C$_{14}$H$_{18}$Ag$_2$Cl$_4$N$_2$ [C2/m, no. 12] (biaxially strained by -3% in the (001) plane) was studied in HSE06+D3, where its calculated direct band gap equals 1.613 eV, its strain energy equals 2.007 meV atom⁻¹ and its average in-plane stress (tensile positive) equals -0.916 GPa.
1T-PdSe$_2$ [P$\bar{3}$m1, no. 164] (-2.4% [0001] uniaxial strain) was studied in HSE06, where its calculated band-gap energy equals 0.0 eV. Experiment gives unstrained PdSe2 (layered pentagonal, Pbca) a band gap of 0.5 eV (optical transmission and reflection).
Within r2SCAN, AuBiTe [C2/c, no. 15] (remark: doubtful: the gap is so narrow that the bands may be inverted) is found to have an orientationally averaged effective hole mass (harmonic average) of 0.312 m_e.
Within HSE06, Ti$_2$Te [P6$_3$/mmc, no. 194] is found to have a B$_0$ of 108 GPa.
AlGa$_4$NP$_4$ [P1, no. 1] (biaxially strained by -0.8% in the (001) plane) was studied in HSE06, where its unit-cell edge length a equals 5.215 Å, its lattice parameter b equals 6.368 Å, its c equals 6.451 Å, its crystal density equals 4.119 g/cm³, its ⟨d$_{NN}$⟩ equals 2.146 Å and its shortest P–neighbor distance in the first coordination shell equals 2.327 Å.
Within LDA, c-BN is found to have a calculated direct band gap of 8.819 eV. In experiments on BN (hexagonal layered, P63/mmc), the smallest direct gap is 6.36 eV (film, 300 K, photocurrent excitation spectroscopy).
BaNiGe$_2$ [Cmcm, no. 63] was studied in PBEsol, where its Debye temperature (elastic) equals 282.0 K.
Within LDA, C16H12N8Te2 [P-1] (remark: doubtful: it includes the strain energy of another functional's geometry) is found to have a formation energy from the elements of 0.1 eV/atom.